Within DFT (PBEsol), Rh5Mg in P-62m, #189 (at the lattice parameters of MgCu5) is found to have a density of states within about 0.2 eV of the Fermi level of 0.892 states/eV per atom, a Drude plasma energy (mean over directions) of 3.498 eV, a Drude plasma energy (in the basal plane) of 3.240 eV, a Drude plasma energy (along c) of 3.966 eV, a resistivity times mean free path, ρλ (mean over directions) of 14.08 10⁻¹⁶ Ω m² and a resistivity times mean free path, ρλ (in the basal plane) of 15.98 10⁻¹⁶ Ω m².
Within PET-OMAD-S+D3(BJ) (machine-learned potential), Sc4Te3SeS3 in C2 is found to have a lowest optical phonon at the zone centre (negative if imaginary) of -32.48 cm⁻¹.
InRhNiHf in F-43m, #216 was studied in hybrid DFT (HSE06), where its density of states within about 0.2 eV of the Fermi level equals 0.507 states/eV per atom and its mean Fermi velocity equals 5.496 10⁵ m/s.
Within vdW-DF-cx, PbO in P2_13, #198 (remark: doubtful: this method may have relaxed the cell to another structure than the given one) is found to have a volume of 18.7 Å³ per atom. As measured, PbO (P4/nmm) has a volume of 19.64 Å³/atom (2 K, diffraction).
Within hybrid DFT (HSE06), PtRh2ScB in P4/mmm, #123 is found to have a volume of 13.9 Å³ per atom.
Mg2GeO4 in Fddd, #70 was studied in DFT (PBEsol), where its bulk modulus equals 118 GPa. Measurements on Mg2GeO4 (olivine, Pnma) find a bulk modulus of 120 GPa (single crystal, 298 K, adiabatic).
Mg2Na2AsSb in P4mm, #99 was studied in DFT (PBEsol) (remark: doubtful), where its mean electronic relative permittivity equals 9.127, its mean lattice thermal conductivity at 300 K equals 1.556 W/(m K), its lattice thermal conductivity across the c axis at 300 K equals 1.812 W/(m K), its lattice thermal conductivity along the c axis at 300 K equals 1.046 W/(m K), its mean lattice thermal conductivity at 300 K with a single isotope of each element equals 1.581 W/(m K) and its long-wavelength refractive index (mean over directions) equals 3.021.
AlV3 in P4/mmm, #123 ((100) in-plane biaxial strain of -1.6%) was studied in DFT (PBEsol), where its volume equals 13.3 Å³ per atom.
Within hybrid DFT (HSE06), Mg4Si3GeN8 in P1, #1 (+1.2% strain applied along the [010] axis) is found to have a calculated smallest direct gap of 5.439 eV.
Within DFT (r2SCAN), W4VZr in F-43m, #216 is found to have a density of states within about 0.2 eV of the Fermi level of 0.565 states/eV per atom, a Drude plasma energy (mean over directions) of 4.679 eV and a resistivity times mean free path, ρλ (mean over directions) of 12.81 10⁻¹⁶ Ω m².
Within AM05, Cu2YAs2 in P-3m1, #164 is found to have a formation energy of -0.61 eV per atom.
Within DFT (PBEsol), MoWTa2P4 in P3m1, #156 is found to have a volume of 14.8 Å³ per atom.